Calculated properties

According to r2SCANh, monoclinic phosphoric acid (H₃PO₄) (space group #14) has a calculated bandgap of 7.66 eV.

At the r2SCAN+D3 level, bytízite (Cu₃SbSe₃) shows an average volume per atom of 20.2 Å³ per atom. As measured, it has a volume of 20.70 Å³/atom (diffraction).

According to revPBE, Ca12Al14O33 (space group I-4) has a highest zone-center phonon frequency with LO-TO splitting of 877 cm⁻¹.

According to r2SCAN0, CrBr3 (space group R-3) has an average volume per atom of 28.2 Å³ per atom. As measured, it has a volume of 25.74 Å³/atom (diffraction).

According to LAK, rhombohedral sulfur (space group #148) has a longitudinal velocity of sound of 3.24 km s⁻¹, a v_T of 1.82 km s⁻¹ and a Θ_D of 197 K. Experimentally, S (α, orthorhombic, Fddd) has a Debye temperature of 527 K (298 K).

At the PBE0 level, laurite (ruthenium disulfide) shows a formation energy of -0.83 eV per atom. Measurements on it find a formation enthalpy of -47 kcal/mol (298 K).

According to SCAN, trigonal ZnMn₂As₂ (space group #164) has a spin contribution to the Mn magnetic moment of 3.62 μB.

According to revPBE+D3, α-lithium metaborate has a formation energy of -2.34 eV per atom. When it is measured, the formation enthalpy is -1032.2 kJ/mol (298.15 K).

According to HSE06, monoclinic tantalum trichloride (TaCl₃) (space group #12) has a calculated bandgap of 1.42 eV.

At the r2SCAN+D3 level, beta′-AlTiNi₂ shows an average volume per atom of 12.3 Å³ per atom.

At the r2SCANh level, orthorhombic bismuth tantalate shows a static k value of 53.8. In experiments on BiTaO4 (phase not stated), the static permittivity is 43.5 (ceramic, at microwave frequency).

According to optB88-vdW, alpha-quartz-type GaAsO4 (space group P3121) has an orientation-averaged shear modulus G of 21.4 GPa, an orientation-averaged Young's modulus of 54.1 GPa, a ν_iso of 0.264, a single-crystal elastic constant C11 of 54.5 GPa, a single-crystal elastic constant C12 of 22.6 GPa and a single-crystal elastic constant C13 of 25.8 GPa. As measured, GaAsO4 (P3121) has a C11 of 59.32 GPa (single crystal, Brillouin spectroscopy) and a C12 of 21.1 GPa (single crystal, Brillouin spectroscopy).

According to r²SCAN, cotunnite-type stannous chloride (space group #62) has a calculated bandgap of 3.40 eV. As measured, SnCl2 (Pnma) has a band gap of 3.9 eV (300 K, diffuse reflectance).

At the PBE0 level, chalcopyrite zinc germanium phosphide (space group #122) (single point on the r2SCAN geometry) shows a calculated smallest direct gap of 2.69 eV. In the lab, it shows a smallest direct gap of 2.37 eV (chalcopyrite, 300 K, A transition, pseudodirect material).

At the RPBE level, CdI2-type titanium ditelluride (remark: it relaxed far from the starting structure) shows a formation energy of -0.71 eV per atom. Experiment gives TiTe2 (P-3m1) a formation enthalpy of -50.9 kcal/mol.

At the r2SCAN+D3 level, tetragonal TiAg₂Cs₂S₄ (space group #132) shows a unit-cell parameter a of 6.005 angstrom and a cell length c of 13.631 angstrom. As measured, it has a = 6.024, c = 13.566 Å (153 K, X-ray diffraction).

At the HSE06 level, hexagonal GaPtMn shows an average volume per atom of 15.5 Å³ per atom. In the lab, GaPtMn (P63/mmc) shows a volume of 15.08 Å³/atom (diffraction).

According to vdW-DF3-opt2, γ-silver tungstate (space group #227) has an average volume per atom of 14.6 Å³ per atom.

At the PBE+D3 level, PbF2 (space group Fm-3m) (remark: of the electrons alone, at long wavelengths) shows a refractive index of 1.82 and a birefringence δ of 0.000. Experiment gives it a refractive index of 1.7415 (cubic, single crystal, at 1000 nm).

According to PBEsol, inverse perovskite lithium barium fluoride (remark: of the electrons alone, at long wavelengths) has a refractive index of 1.64 and a birefringence δ of 0.000. In experiments on LiBaF3 (Pm-3m), the refractive index is 1.5 (at 589 nm).

According to DD-r2SCANH, tetragonal thallium monoselenide (space group #140) (structure relaxed with r2SCAN+rVV10) has a calculated smallest direct gap of 1.22 eV. In experiments on it, the smallest direct gap is 1.05 eV (along c, polarised optical measurement).

According to BLYP, zabuyelite (lithium carbonate) (space group #15) (remark: of the electrons alone, at long wavelengths) has a refractive index of 1.53 and a birefringence δ of 0.159. As measured, it has a refractive index of 1.43 (monoclinic, at 589 nm, lower of two listed values).

At the evGW0 level, orthorhombic RbSb (space group #19) (structure relaxed with r2SCAN+rVV10) shows a calculated smallest direct gap of 1.56 eV. Measurements on it find a band gap of 0.88 eV.

According to revTPSS, euclase (BeAlSiO₅H) has a compression modulus of 146 GPa. In experiments on it, the bulk modulus is 159 GPa (euclase, single crystal, isothermal, pressure derivative assumed 4, static compression).